GW (G₀W₀@PBE) gives Al2PAs (R3m, no. 160) ((0001) in-plane biaxial strain of -0.5%) a calculated E_gap of 2.01 eV.

DFT (LDA) gives Cu3Co (Cmmm) (on the lattice of Fe3Co) a calculated E_gap of 0.00 eV.

HSE06@PBE gives InGaAl4N6 (Cm, no. 8) ((010) in-plane biaxial strain of -2%) a calculated E_gap of 3.64 eV.

rev-vdW-DF2 gives hexagonal-diamond Ge a calculated E_gap of 0.00 eV.

DFT-PBE gives Li3CuF6 (R-3, no. 148) a calculated E_gap of 0.95 eV.

DFT-PBEsol gives a 2D form of HfSn3S8 (ε_biax = +2% in plane) a calculated E_gap of 0.90 eV.

HSE06+SOC gives cubic TiO2 (Fm-3m, no. 225) a calculated E_gap of 2.64 eV. Experiment gives TiO2 (anatase, I41/amd) a band gap of 3.26 eV (powder, 300 K, UV-VIS-NIR reflection spectroscopy).

DFT-PBEsol gives PdNiAgIn2 (P3m1, no. 156) ((0001)-plane biaxial strain: +1.5%, cell clamped out of plane) a calculated E_gap of 0.00 eV.

GW (G₀W₀@PBEsol) predicts that cubic SrF2 (Fm-3m) has a calculated E_gap of 9.99 eV.

DFT (LDA) gives Zn2HgSeTe2 (I-4m2, no. 119) (remark: doubtful: the gap is so narrow that the bands may be crossed or inverted) a calculated E_gap of 0.04 eV.

DFT-PBEsol gives GaTaO4 (I41/amd, no. 141) a calculated E_gap of 3.74 eV. Experiment gives GaTaO4 (P2/c) a band gap of 4.61 eV (powder, diffuse reflectance).

DFT (r2SCAN) gives dolomite-type SrB2SnO6 a calculated E_gap of 4.61 eV.

DFT (r2SCAN) gives Pb2SSe (Amm2, no. 38) a calculated E_gap of 1.12 eV. Experiment gives PbS0.5Se0.5 (alloy, Fm-3m) a band gap of 0.33 eV (300 K).

HSE06@PBE gives HgMg2SeTe2 (P3m1, no. 156) ((0001)-plane biaxial strain: +2.4%, cell clamped out of plane) a calculated E_gap of 1.08 eV.

DFT-PBE gives GeSiO4 (Imm2, no. 44) a calculated E_gap of 3.76 eV.

HSE06@PBE predicts that a 2D form of Tl3Ga3Se4Te2 has a calculated E_gap of 1.22 eV.

HSE06@PBE predicts that γ-H2CdO2 has a calculated E_gap of 3.25 eV. When H2CdO2 (P-3m1) is measured, the band gap is 4.45 eV (nanostructure, 40 nm, optical absorption).

GW (G₀W₀@LDA) gives cubic perovskite BaTiO3 a calculated E_gap of 3.13 eV. Experiment gives it a band gap of 3.41 eV (thermal gap from high-temperature equilibrium conductivity (above 600 C), conductivity minimum vs PO2).

revPBE gives cubic ReO3 (Pm-3m) (at 15 GPa) a calculated E_gap of 0.00 eV. Measurements on ReO3 (Pm-3m) at ambient pressure find a band gap of 0 eV (a metal, no gap).

HSE06@PBE predicts that a 2D form of Bi2Se3 has a calculated E_gap of 1.68 eV.

DFT-PBE gives PtPd3 (R-3m, no. 166) a calculated E_gap of 0.00 eV.

rev-vdW-DF2 gives PbHgS2 (R-3m, no. 166) (pressure: 4 GPa) a calculated E_gap of 0.00 eV.

DFT (r2SCAN) predicts that HfZrN2O (Cm, no. 8) ((010) in-plane biaxial strain of +4.5%) has a calculated E_gap of 2.09 eV.

DFT (LDA) gives GaBiAl2O6 (Pm, no. 6) a calculated E_gap of 2.33 eV.

hybrid DFT (HSE06) predicts that As2S3 (C2/m, no. 12) has a calculated E_gap of 1.39 eV. Measurements on As2S3 (amorphous) find an optical gap of 2.4 eV (Tauc gap, bulk glass, approximate).

PBE+D3(BJ) predicts that TiPtTe4 (P2/m, no. 10) has a calculated E_gap of 0.00 eV.

DFT (LDA) predicts that ZrTiO4 (P-4m2, no. 115) has a calculated E_gap of 2.35 eV. In the lab, ZrTiO4 (alloy, Pbcn) shows a band gap of 3.65 eV (diffuse reflectance at room temperature).

B3LYP gives MgHgSeTe (R3m, no. 160) a calculated E_gap of 0.74 eV.

non-SCC DFTB+LJ (tight binding) predicts that a 2D form of MoS2 (uniaxial strain of +0.8% in the sheet plane, transverse to the shortest primitive vector) has a calculated E_gap of 1.20 eV.

GLLB-SC gives WSi3O8 (C2, no. 5) (uniaxial [001] strain of +2%) a calculated E_gap of 3.16 eV.

B3LYP gives InCu3O2 (P2, no. 3) ((001)-plane biaxial strain: +3.6%, cell clamped out of plane) a calculated E_gap of 1.33 eV.

HSE06@PBE gives W2SSe3 (P3m1, no. 156) ((0001) in-plane biaxial strain of -2.4%) a calculated E_gap of 1.43 eV.